Compound, Symmetry, Case, Theory, Remark, Result, measured
Fe2Ba2AgN3, Cc, -, DFT-PBEsol, -, volume 17 Å³ per atom, -
Au2SrGeS2Se2, P2_12_12, "P21212 chemical order, 54% hetero-pairs", DFT-r2SCAN, "doubtful: the cells may differ in a second way, such as a distortion that only some of them made, so their differences needn't come from the stated change", energy relative to the C2 order -5.562 meV/atom, -
Ti2TaVN2, P4mm, "-1.5% biaxial strain in the (100) plane, other dimensions held", DFT-PBEsol, -, "density of states within about 0.2 eV of the Fermi level 0.464 states/eV per atom; energy relative to the unstrained cell 9.959 meV/atom; mean in-plane stress, positive in tension -9.086 GPa", -
GaAlN2, P3m1, uniaxial strain ε = -2.4% along [11-20], DFT-PBEsol, -, volume 11 Å³ per atom, -
H8NC3Cl, P2_1/c, uniaxial strain ε = -1.2% along [010], r2SCAN+D3(BJ)-ATM, without LO-TO splitting, top optical phonon 3134 cm⁻¹, -
C6H18B3Cl6N3Si3, R3c, -, r2SCAN+D3(BJ), -, shear modulus (Hill average) 4.98 GPa; Young's modulus (Hill average) 12.74 GPa; elastic constant C11 19.29 GPa; elastic constant C12 7.47 GPa; elastic constant C13 5.13 GPa, -
SrAg2GeS3Se, P21, -, PET-MAD-S 1.6 (machine-learned potential), -, energy of formation -0.9 eV per atom, -
LaHI2, P6_3/mmc, -, rev-vdW-DF2, doubtful, mean electron mass 1.30 electron masses, -
strontium metatantalate (SrTa2O6), C2/m, under biaxial strain of +1.5% in the (100) plane, PBE0, -, calculated smallest direct gap 6.431 eV, "unstrained SrTa2O6 (orthorhombic, Pnma): band gap = 4.4 eV"
Ru2Co3Si10, R-3m, at 5 GPa, AM05, -, density of states within about 0.4 eV of the Fermi level 0.344 states/eV per atom, -
AsGaSe2Te, R3m, at 8 GPa, DFT (LDA), -, density of states within about 0.2 eV of the Fermi level 0.246 states/eV per atom, -
C16H4Br4N4, P-1, under biaxial strain of +2.4% in the (100) plane, rVV10, -, volume 14 Å³ per atom, -
NbTaSe5, C2/m, -, MACE-MPA-0 (machine-learned potential), -, shear modulus (Hill average) 18.10 GPa; Young's modulus (Hill average) 44.50 GPa; Poisson's ratio (Hill average) 0.230; longitudinal speed of sound in a polycrystal 3.032 km/s; transverse speed of sound in a polycrystal 1.796 km/s; elastic Debye temperature 194.4 K, -
Zn4Cd2S3Se3, P3m1, -, Stillinger-Weber (force field), without LO-TO splitting, top optical phonon 432 cm⁻¹, -
RhTa4, I4/m, under biaxial strain of +1.5% in the (001) plane, DFT-r2SCAN, -, volume 17 Å³ per atom, -
Y4AlP5, I4/m, -, DFT-r2SCAN, -, density 4.101 g/cm³; mean distance to the nearest neighbour 2.693 Å; lattice constant a 8.788 Å; lattice constant c 5.636 Å; mean distance from the P site to its 6 nearest neighbours 2.795 Å, -
Nb2Co3Sn2, R3m, -, DFT-PBEsol, -, energy of formation -0.2 eV per atom, -
C2H6Br5SeTa, Cmc2_1, at 2 GPa, vdW-DF-cx, -, volume 17 Å³ per atom, -
CaLiCl3, Cmc2_1, +2.25% [001]/[010] shear strain, PET-MAD-S 1.6+D3(BJ) (machine-learned potential), -, energy relative to the unstrained cell 0.493 meV/atom; shear stress 0.334 GPa, -
HgAg2SiSe2Te2, Cm, "Cm chemical order, 58% hetero-pairs", DFT-PBEsol, -, volume 28 Å³ per atom, -
Ti2ZrHfO8, Cm, under biaxial strain of -0.8% in the (001) plane, GLLB-SC, -, calculated band gap 5.0 eV, -
AlGa2NAs2, P-3m1, -, PET-OMAD-S (machine-learned potential), -, energy of formation 0.1 eV per atom, -
Mn2CaO3, Cmmm, cell parameters taken from CaCu2O3, DFT-r2SCAN, -, density of states within about 0.2 eV of the Fermi level 0.291 states/eV per atom; spin polarisation near the Fermi level -13.31 %; largest spin moment on one atom 3.209 μB, -
Ir5Co7, P3m1, -, DFT-PBEsol, not the ground state, density of states within about 0.4 eV of the Fermi level 1.216 states/eV per atom; spin polarisation near the Fermi level -3.75 %; largest spin moment on one atom 1.716 μB, -
NbVPt14, P-1, -, DFT-PBEsol, -, energy of formation -0.3 eV per atom, -
In3AgAu2Y2Ca, Ima2, -, DFT-r2SCAN, -, density 8.498 g/cm³; mean distance to the nearest neighbour 2.932 Å; lattice constant a 7.809 Å; lattice constant b 13.56 Å; lattice constant c 7.852 Å, -
NiFe, P4/mmm, cell parameters taken from FePt, DFT-PBEsol, -, density of states within about 0.2 eV of the Fermi level 0.872 states/eV per atom; mean Fermi velocity 3.890 10⁵ m/s; spin polarisation near the Fermi level -61.22 %; largest spin moment on one atom 2.873 μB; magnetocrystalline anisotropy (positive for an easy axis) 0.037 meV/atom; magnetocrystalline anisotropy per volume (positive for an easy axis) 0.440 MJ/m³, "unstrained NiFe (L1_0, P4/mmm): magnetic anisotropy constant = 1.3 MJ/m³ (uniaxial Ku, partially ordered, order parameter 0.4); unstrained NiFe (alloy, Fm-3m): ordered moment = 2.6 μB (for Fe, neutron diffuse scattering)"
PtPd2B2, C2, -, DFT-PBEsol, -, density of states within about 0.2 eV of the Fermi level 0.144 states/eV per atom, -
L21 Co2MnSi, -, under biaxial strain of -2.4% in the (001) plane, DFT-PBEsol, -, volume 11 Å³ per atom, unstrained Co2MnSi (Fm-3m): volume = 11.09 Å³/atom (diffraction)
SC16 gallium arsenide, Pa-3, under biaxial strain of +2.4% in the (001) plane, GFN1-xTB (tight binding), -, "energy relative to the unstrained cell 8.387 meV/atom; mean in-plane stress, positive in tension 2.444 GPa", -
TiLa3Sb5, P6_3/mcm, "-3% strain along [11-20], no Poisson relaxation", MS-PBEl, doubtful, density of states within about 0.4 eV of the Fermi level 0.400 states/eV per atom, -
hafnium oxide (HfO2), Pca2_1, +3.38% [010]/[001] shear strain, DFT-PBEsol, -, energy relative to the unstrained cell 3.597 meV/atom; shear stress 3.082 GPa, -